Computed values

With PBEsol, we obtain for a Si dopant on a P site (SiP) in Ag2CuPS4 in I-4, #82 (1 in 4) a substitution energy of -0.94 eV.

With r2SCAN, we obtain for AgGe2AsP2 in Cc, #9 an atomic volume of 21.8 Å³/atom.

Calculations on a neutral missing C atom (VC) in Ti3C2As in P6_3/mmc, #194 (48-atom cell) with HSE06 yield an electronic DOS in a window of about ±0.4 eV centered on the Fermi energy of 0.353 states/eV per atom.

With PBEsol, we obtain for RuRhCo2Ni in Cm, #8 a formation energy of 0.10 eV atom⁻¹.

With r2SCAN, we obtain for a Se dopant on a Te site (SeTe) (site 3 of 3) in Sc5GeTe5 in P-1, #2 (1 in 15) a unit-cell edge length a of 5.782 Å, a unit cell dimension b of 7.094 Å, a c lattice constant of 8.161 Å, an average distance from the dopant site to its 5 nearest neighbors of 2.826 Å and a ΔV/V (per-atom volumes) of -1.188 %.

With BEEF-vdW, we obtain for KNaPdSe2 in Cmc2_1, #36 (remark: doubtful: it includes the strain energy of another functional's geometry) a formation energy of -0.84 eV atom⁻¹.

Calculations on BaMgAgGa(11-20) surface in R3m, #160 (4.7 Å film) with r2SCAN (remark: doubtful: it includes the strain energy of another functional's geometry) yield a surface energy per unit area of 0.66 J m-2.

With PBEsol, we obtain for a Na dopant on a Ca site (NaCa) in calcium metagermanate perovskite in Pnma, #62 (1 in 8) a substitution energy of 4.99 eV.

With r2SCAN, we obtain for Ta4CoSi in I422, #97 a unit-cell edge length a of 6.155 Å and a c lattice constant of 4.973 Å.

With r2SCAN, we obtain for a neutral missing C atom (VC) (site 1 of 3) in Ge8Si5C3 in Cm, #8 (48-atom cell, from the pure elements) an E_f of -0.51 eV.

With PBEsol, we obtain for a neutral missing Sb atom (VSb) in Y5Au2Sb in I4/mcm, #140 (32-atom cell, from the pure elements) an E_f of 3.90 eV.

With PET-OMat-S+D3(BJ) (machine-learned potential), we obtain for neutral Zn on the Mg site (ZnMg) in ordered Mg0.4Zn0.6Te in I-4m2, #119 (30-atom cell, from the pure elements) an E_f of 0.81 eV.

With MS1, we obtain for Cs4TeHI in I4mm, #107 an electron band mass of 0.42 mₑ.

Calculations on neutral Y on the Al site (YAl) in Y3MnAl3Ge2 in P-62m, #189 (27-atom cell) with r2SCAN (remark: not the ground state) yield an electronic DOS in a window of about ±0.4 eV centered on the Fermi energy of 0.443 states/eV per atom, a spin polarisation of the electronic states near the Fermi level of -18.58 %, a net magnetic moment of the simulation cell (spin only) of 6.118 μ_B and a largest local spin magnetic moment μ_spin of 3.068 μ_B.

Calculations on a neutral missing Nb atom (VNb) in Li5NbO5 in C2/c, #15 (44-atom cell) with HSE06 yield a maximum change in position of a host atom of 1.595 Å.

Calculations on Co2Ga3Sn in Fmm2, #42 with BEEF-vdW yield an electronic DOS in a window of about ±0.4 eV centered on the Fermi energy of 0.682 states/eV per atom.

With r2SCAN, we obtain for the (0001) surface of Ca3Mg4 in P63/m (5.4 Å film) (remark: doubtful) an electronic DOS in a window of about ±0.2 eV centered on the Fermi energy of 1.240 states/eV per atom.

Calculations on cubic barium disilicide(001) surface (5.0 Å film) with PET-OMat-S (machine-learned potential) yield a surface energy per unit area of 0.53 J m-2.

Calculations on a neutral missing Si atom (VSi) (site 1 of 2) in CaZnSi2N4 in I-4, #82 (40-atom cell, from the pure elements) with PET-OMat-S (machine-learned potential) yield an E_f of 8.95 eV.

With AM05, we obtain for GaAl3P2Sb2(010) surface in Cm, #8 (4.1 Å film) an ionization potential of 5.23 eV.

Calculations on Zr3ZnO in Cmcm, #63 with HSE03 yield an electronic DOS in a window of about ±0.2 eV centered on the Fermi energy of 0.511 states/eV per atom.

Calculations on MoW2Mn6Si3 in C2/m, #12 with BEEF-vdW yield an atomic volume of 12.2 Å³/atom.

In experiments on WSSe (P3m1), the optical gap is 1.89 eV (film, 1 layer, 4 K, reflectance contrast and photoluminescence). Calculations on a neutral missing W atom (VW) in WSSe in Pnma, #62 (24-atom cell) with DD-r²SCANH (remark: doubtful: the k-mesh, or the interpolation on it, may be too coarse) yield a calculated largest E_g near the Fermi energy of 0.289 eV and a calculated gap between the highest occupied and lowest unoccupied levels of 0.289 eV.

With OFR2, we obtain for PtPd5Ag4(110) surface in P4/mmm, #123 (7.9 Å film) (remark: doubtful: it includes the strain energy of another functional's geometry) a surface energy per unit area of 1.52 J m-2.

With BEEF-vdW, we obtain for Y2ZnSn in P2_1/m, #11 (remark: doubtful: it includes the strain energy of another functional's geometry) a formation energy of -0.54 eV atom⁻¹.

With PBEsol, we obtain for neutral At on the Cd site (AtCd) in a sheet of CdAt2 (36-atom cell) a calculated largest E_g near the Fermi energy of 0.878 eV and a calculated gap between the highest occupied and lowest unoccupied levels of 0.286 eV.

With r2SCAN, we obtain for a neutral missing Hf atom (VHf) (site 2 of 3) in Hf2SnGeO8 in Pmmm, #47 (24-atom cell) a calculated largest E_g near the Fermi energy of 2.139 eV and a calculated gap between the highest occupied and lowest unoccupied levels of 0.000 eV.

With HSE06, we obtain for AgMnTiS4 in Imma, #74 (remark: doubtful: it relaxed to a cell whose proportions differ from the given one's by over 8%) an electronic DOS in a window of about ±0.4 eV centered on the Fermi energy of 0.058 states/eV per atom and a largest local spin magnetic moment μ_spin of 4.005 μ_B.

Calculations on the (101) surface of Hf3Ge2 in P4/mbm (8.1 Å film) with HSE06 (remark: doubtful: it includes the strain energy of another functional's geometry) yield a surface energy per unit area of 2.28 J m-2.

Calculations on a neutral missing Ta atom (VTa) (site 2 of 3) in TiTa3Mo4 in P4/mmm, #123 (32-atom cell, from the pure elements) with HSE06 (remark: doubtful: it includes the strain energy of another functional's geometry) yield an E_f of 4.58 eV.

Experiment gives Bi2Te3 (R-3m) a band gap of 0.15 eV (300 K). With HSE06+D3(BJ), we obtain for rhombohedral Bi2Te3 in R-3m a calculated largest E_g near the Fermi energy of 0.969 eV and a calculated gap between the highest occupied and lowest unoccupied levels of 0.969 eV.

Calculations on BaCuGe3 in Fmm2 with r2SCAN yield an incompressibility of 66 GPa.